According to DFT-r2SCAN, orthorhombic AgBa2O3 in Immm, orthorhombic has a max. atomic moment of 0.13 Bohr magnetons, a spontaneous magnetization of 0.00 T and an energy gain of the FM state over the most stable alternative spin configuration of -8 meV per magnetic atom.

At the r2SCAN+rVV10 level, OsAl15Bi8As8 in C2 (remark: the magnetic order is undecided) shows a max. atomic moment of 0.46 Bohr magnetons, a spontaneous magnetization of 0.01 T, a modulus of the electron spin polarization P(EF) of 88 % and an energy gain of the FM state over the most stable alternative spin configuration of 0.0 meV per magnetic atom.

According to DFT-r2SCAN, trigonal HfScN in P3m1, trigonal (remark: the magnetic order is undecided) has a max. atomic moment of 0.11 Bohr magnetons, a spontaneous magnetization of 0.08 T and a modulus of the electron spin polarization P(EF) of 56 %.

According to DFT-r2SCAN, rhombohedral Tm2N in R-3m, rhombohedral (remark: 4f moments left out; the magnetic order is undecided) has a max. atomic moment of 0.08 Bohr magnetons, a spontaneous magnetization of 0.00 T, a modulus of the electron spin polarization P(EF) of 0.00 % and an energy gain of the FM state over the most stable alternative spin configuration of -3 meV per magnetic atom.

According to r2SCAN+rVV10, tetragonal VTaO4 in I4_1md, tetragonal has a max. atomic moment of 1.50 Bohr magnetons, a spontaneous magnetization of 0.35 T and an energy gain of the FM state over the most stable alternative spin configuration of 10 meV per magnetic atom.

According to DFT-PBEsol, orthorhombic Pt3Fe5 in Cmmm, orthorhombic has a max. atomic moment of 2.77 Bohr magnetons, a spontaneous magnetization of 1.65 T, a modulus of the electron spin polarization P(EF) of 51 % and an energy gain of the FM state over the most stable alternative spin configuration of 10 meV per magnetic atom.

At the DFT-r2SCAN level, cubic Be4NbTi in F-43m, cubic (remark: the magnetic order is undecided) shows a max. atomic moment of 0.82 Bohr magnetons, a spontaneous magnetization of 0.00 T, a modulus of the electron spin polarization P(EF) of 0.00 % and an energy gain of the FM state over the most stable alternative spin configuration of -1 meV per magnetic atom.

According to DFT-r2SCAN, Fe3Al3Si2 in P-1 has a max. atomic moment of 1.63 Bohr magnetons, a spontaneous magnetization of 0.00 T, a modulus of the electron spin polarization P(EF) of 0.00 % and an energy gain of the FM state over the most stable alternative spin configuration of -19 meV per magnetic atom.

According to r2SCAN+rVV10, 3R-NbS2 has a max. atomic moment of 0.43 Bohr magnetons, a spontaneous magnetization of 0.00 T and an energy gain of the FM state over the most stable alternative spin configuration of -8 meV per magnetic atom.

At the DFT-r2SCAN level, monoclinic MnPrO4 in P2_1/c, monoclinic (remark: 4f moments left out; the magnetic order is undecided) shows a max. atomic moment of 1.46 Bohr magnetons, a spontaneous magnetization of 0.29 T and an energy gain of the FM state over the most stable alternative spin configuration of -1 meV per magnetic atom.

According to DFT-r2SCAN, cubic AlSc32Sb31 in Im-3m, cubic (remark: the magnetic order is undecided) has a max. atomic moment of 0.24 Bohr magnetons, a spontaneous magnetization of 0.07 T, a modulus of the electron spin polarization P(EF) of 43 % and an energy gain of the FM state over the most stable alternative spin configuration of 2 meV per magnetic atom.

At the DFT-r2SCAN level, cubic FeTiSb in F-43m, cubic shows a max. atomic moment of 2.06 Bohr magnetons, a spontaneous magnetization of 0.21 T and a modulus of the electron spin polarization P(EF) of 85 %.

According to r2SCAN+rVV10, NiAs-type VP has a max. atomic moment of 1.09 Bohr magnetons, a spontaneous magnetization of 0.00 T, a modulus of the electron spin polarization P(EF) of 0.00 % and an energy gain of the FM state over the most stable alternative spin configuration of -47 meV per magnetic atom.

According to r2SCAN+U, trigonal SnMnTeO6 in P321, trigonal (remark: the magnetic order is undecided) has a max. atomic moment of 4.23 Bohr magnetons, a spontaneous magnetization of 0.18 T and an energy gain of the FM state over the most stable alternative spin configuration of -4 meV per magnetic atom. In experiments on it, the ordered moment is 5.1 μB (chiral trigonal, MnSb2O6 type, for Mn, 3 K, neutron powder diffraction) and the saturation moment per atom is 0.5444 μB (chiral trigonal, MnSb2O6 type, powder, 2.5 K, pulsed-field magnetisation).

At the DFT-r2SCAN level, monoclinic Ni2Ge3O8 in C2/m, monoclinic shows a max. atomic moment of 1.63 Bohr magnetons, a spontaneous magnetization of 0.00 T and an energy gain of the FM state over the most stable alternative spin configuration of -4 meV per magnetic atom.

According to r2SCAN+rVV10, PbCrO(BO3) in Pnma has a max. atomic moment of 2.36 Bohr magnetons, a spontaneous magnetization of 0.00 T and an energy gain of the FM state over the most stable alternative spin configuration of -5 meV per magnetic atom.